Computed values

Crystal & Space group & Case & Functional & Remark & ΔH$_f$ [eV per atom] & lab value \\
\hline
NbSi$_4$C$_4$Sn & Imm2, No. 44 & - & PBE & - & 0.26 & - \\
Al3NP2 & I-4m2 & - & SevenNet-l3i5 (machine-learned potential) & - & -0.69 & - \\
MoVN$_2$ & P4/mmm, No. 123 & - & PBEsol & - & -0.71 & - \\
Al4GeSiS10 & Pmn21 & - & LDA & doubtful: it includes the strain energy of another functional's geometry & -0.86 & - \\
ZrTe2 & - & sheet & r²SCAN & doubtful: it includes the strain energy of another functional's geometry & -1.04 & - \\
NaI & P6$_3$/mmc, No. 194 & - & r²SCAN+D4 & - & -1.60 & NaI (Fm-3m): formation enthalpy -287.9 kJ/mol (298 K, thermochemical table) \\
WZrS$_2$Te$_2$ & Pm, No. 6 & - & PBE+D3(BJ) & - & -0.78 & - \\
Cd$_8$S$_5$Se$_3$ & P3m1, No. 156 & - & PET-OMat-S (machine-learned potential) & - & -0.63 & - \\